Crystal; Symmetry; Case; Method; Remark; Result; experiment
Tl5AlBi6; I4/mmm; -; PET-OMAD-S (machine-learned potential); -; elastic constant C44 12.39 GPa; -
K2FeF5; C2/m; -; PBE+U; -; energy of formation -2.93 eV per atom; -
gamma-Co2SiO4; -; under uniaxial strain of +1% in the [001] direction; MACE-MPA-0 (machine-learned potential); -; volume 10.0 Å³ per atom; unstrained Co2SiO4 (Pnma): volume 10.62 Å³/atom (diffraction)
Ba2SrTi3O9; P4/mmm; -; PBEsol; doubtful; hole mass (harmonic mean over directions) 1.191 m_e; -
1T-HfS2; P-3m1; -1% uniaxial strain along [1-100]; MACE-MPA-0+D3(BJ) (machine-learned potential); -; volume 21.5 Å³ per atom; -
Li2Al2SiGe3O12; P1; under uniaxial strain of +0.8% in the [100] direction; PBE; -; calculated smallest direct gap 3.696 eV; -
In2GaAlO6; R3; -; PBE; -; calculated band gap 2.09 eV; -
Ga3AlO6; Cm; -3.6% uniaxial strain along [010]; PBE; -; "longest distance from Al to its first shell of neighbours 1.824 Å; mean transverse strain 1.009 %"; -
theta-Al2O3; C2/m; -; r²SCAN+rVV10; -; lowest optical phonon at the zone centre (negative if imaginary) 198.5 cm⁻¹; -
In5AlN6; P-4m2; +1.5% biaxial strain parallel to (001); r2SCAN; -; "energy relative to the unstrained cell 2.939 meV/atom; mean in-plane stress, positive in tension 2.210 GPa"; -
Zn3CdS2SeTe; Cm; +1.5% biaxial strain parallel to (001); r2SCAN; -; "lattice constant a 13.59 Å; lattice constant b 8.244 Å; lattice constant c 9.716 Å; density 4.943 g/cm³; mean distance to the nearest neighbour 2.440 Å; shortest distance from Te to its first shell of neighbours 2.589 Å"; -
LiH; Fm-3m; +1% uniaxial strain along [111]; PBE; without LO-TO splitting; top optical phonon 581 cm⁻¹; unstrained LiH (Fm-3m): highest zone-centre phonon 592.4 cm⁻¹
Mg2CdZnTe4; Cm; -; MACE-MPA-0 (machine-learned potential); -; energy of formation -0.69 eV per atom; -
TiMoRu3Ir3; P4mm; -; WC; -; density of states within about 0.2 eV of the Fermi level 0.829 states/eV per atom; -
WO3; Im-3; shear strain of +3.6% between the [001] and [110] directions; PBE; -; "mean distance to the nearest neighbour 1.917 Å; shortest distance from O to its first shell of neighbours 1.917 Å; longest distance from O to its first shell of neighbours 1.918 Å"; -
Er4V4Al7; I4/mmm; -; PBE; -; volume 19.6 Å³ per atom; -
Ag4PdNiSn2; Pm; +2% biaxial strain parallel to (001); PBEsol; -; "density of states within about 0.2 eV of the Fermi level 0.405 states/eV per atom; energy relative to the unstrained cell 4.158 meV/atom; mean in-plane stress, positive in tension 2.846 GPa"; -
InGaSe2; P-6m2; -; PBE+D3(BJ); -; "density 5.288 g/cm³; mean distance to the nearest neighbour 2.559 Å; lattice constant a 3.906 Å; lattice constant c 16.28 Å; mean distance from the Se site to its 3 nearest neighbours 2.574 Å"; -
Ga5AlN6; R3; -; PET-OMat-S (machine-learned potential); -; lowest optical phonon at the zone centre (negative if imaginary) 149.3 cm⁻¹; -
ZnCNi3; Pm-3m; -; PBE; -; volume 10.7 Å³ per atom; -
InGaS3; R3c; -1.5% biaxial strain in the (0001) plane; SevenNet-l3i5+D3(BJ) (machine-learned potential); -; "energy relative to the unstrained cell 5.155 meV/atom; mean in-plane stress, positive in tension -2.762 GPa"; -
WB4; Immm; -1.5% biaxial strain parallel to (001); MACE-MPA-0 (machine-learned potential); -; volume 8.5 Å³ per atom; unstrained WB4 (P63/mmc): volume 7.42 Å³/atom (diffraction)
Mg3Si2GeAs6; P31m; -; PBEsol; -; volume 24.3 Å³ per atom; -
VWS2Se2; P3m1; in the unit cell of NbWS2Se2; rev-vdW-DF2; -; "density of states within about 0.2 eV of the Fermi level 0.315 states/eV per atom; spin polarisation near the Fermi level -46.30 %; largest spin moment on one atom 0.753 μB"; -